Computed values

According to PW91, zinc-blende ZnSe (F4̄3m) has a volume per atom of 23.4 A^3/atom. Measurements on it find a volume of 22.55 Å³/atom (diffraction). According to MS2, MgHgS₂ (P4̄m2) has a volume per atom of 24.3 A^3/atom. At the PBEsol level, Y₂C (yttrium hypocarbide) (R3̄m) shows a volume per atom of 22.3 A^3/atom. When it is measured, the volume is 22.71 Å³/atom (diffraction). At the PET-OMAD-S (machine-learned potential) level, hexagonal lanthanum oxysulphide (P3̄m1) shows a volume per atom of 19.6 A^3/atom. As measured, it has a volume of 19.70 Å³/atom (diffraction). At the PBEsol level, rock-salt lutetium mononitride shows a volume per atom of 13.1 A^3/atom. In experiments on it, the volume is 13.53 Å³/atom (diffraction). At the PBEsol level, B2 WMo shows a volume per atom of 15.5 A^3/atom. At the SevenNet-0 (machine-learned potential) level, antifluorite Rb2Se (Fm-3m) (-0.75% biaxial strain in the (001) plane) shows a volume per atom of 44.4 A^3/atom. Experiment gives unstrained Rb2Se (Fm-3m) a volume of 42.97 Å³/atom (diffraction). At the PET-OMat-S (machine-learned potential) level, AlB2N3 (I-4m2) (+0.5% biaxial strain in the (100) plane) shows a volume per atom of 7.4 A^3/atom. At the PBE level, MoPdSi₂ (P4/mmm) shows a volume per atom of 14.2 A^3/atom. At the PBE level, cubic perovskite caesium germanium bromide shows a volume per atom of 35.3 A^3/atom. According to MS2, GaBP2 (P3m1) (+2% biaxial strain in the (0001) plane) has a volume per atom of 16.5 A^3/atom. According to LDA, In3GaSb4 (P-43m) has a volume per atom of 32.0 A^3/atom. At the GFN1-xTB (tight binding) level, α-elemental tin (Fd3̄m) (biaxially strained by -1.2% in the (111) plane) shows a volume per atom of 34.0 A^3/atom. As measured, unstrained Sn (Fd-3m) has a volume of 34.19 Å³/atom (diffraction). At the PBEsol level, AlB3N4 (P-4m2) (-2.25% biaxial strain in the (100) plane) shows a volume per atom of 6.6 A^3/atom. At the LDA level, rock-salt sodium bromide (P = 0.5 GPa) shows a volume per atom of 24.0 A^3/atom. In the lab, NaBr (Fm-3m) at ambient pressure shows a volume of 26.65 Å³/atom (305 K, diffraction). At the MACE-MPA-0 (machine-learned potential) level, Rh3Ag (P4/mmm) shows a volume per atom of 15.0 A^3/atom. According to PET-OMAD-S (machine-learned potential), Cd2BeSe3 (I-4m2) has a volume per atom of 24.0 A^3/atom. At the PBEsol level, wulfenite (PbMoO4) (I41/a) shows a volume per atom of 14.7 A^3/atom. Experimentally, PbMoO4 (I41/a) has a volume of 14.90 Å³/atom (diffraction). At the rigid-ion Morse (force field) level, ilmenite magnesium metatitanate shows a volume per atom of 10.6 A^3/atom. Experimentally, MgTiO3 (R-3) has a volume of 10.25 Å³/atom (diffraction). At the PET-MAD-S 1.6+D3(BJ) (machine-learned potential) level, rock-salt strontium sulphide (Fm3̄m) (biaxially strained by +3% in the (111) plane) shows a volume per atom of 28.1 A^3/atom. As measured, unstrained SrS (Fm-3m) has a volume of 27.14 Å³/atom (diffraction). According to PET-MAD-S 1.6 (machine-learned potential), CsCl-type RuGa (biaxially strained by +1% in the (110) plane) has a volume per atom of 13.6 A^3/atom. When unstrained RuGa (Pm-3m) is measured, the volume is 13.64 Å³/atom (diffraction). According to PBEsol, CaMg₂Sb₂ (C2/m) has a volume per atom of 27.9 A^3/atom. When CaMg2Sb2 (P-3m1) is measured, the volume is 28.51 Å³/atom (diffraction). At the r2SCAN+SOC level, IrAl₃ (P6₃/mmc) (biaxially strained by -3% in the (0001) plane) shows a volume per atom of 14.5 A^3/atom. At the PET-OMAD-S (machine-learned potential) level, MoW₂ (I4/mmm) shows a volume per atom of 15.6 A^3/atom. At the PET-MAD-S 1.6 (machine-learned potential) level, TaGa₃ (I4/mmm) (biaxially strained by -1.2% in the (001) plane) shows a volume per atom of 15.2 A^3/atom. In experiments on unstrained TaGa3 (I4/mmm), the volume is 16.05 Å³/atom (diffraction). At the LDA level, rock-salt lithium bromide shows a volume per atom of 18.7 A^3/atom. In the lab, LiBr (Fm-3m) shows a volume of 20.81 Å³/atom (diffraction). According to r2SCAN, RhCu (P3m1) has a volume per atom of 12.8 A^3/atom. At the PBEsol level, Pb₄Te₃S (Pm3̄m) shows a volume per atom of 31.6 A^3/atom. According to LDA, L12 HfAl3 (Pm-3m) has a volume per atom of 16.3 A^3/atom. At the LDA level, KZnSb (P63/mmc) shows a volume per atom of 28.8 A^3/atom. Measurements on it find a volume of 31.24 Å³/atom (diffraction). At the r2SCAN level, cubic cadmium(II) telluride (F4̄3m) (biaxially strained by -1.5% in the (001) plane) shows a volume per atom of 34.9 A^3/atom. Experiment gives unstrained CdTe (F-43m) a volume of 34.01 Å³/atom (diffraction). At the PET-OMat-S (machine-learned potential) level, Ag3Rh (P-6m2) shows a volume per atom of 16.7 A^3/atom.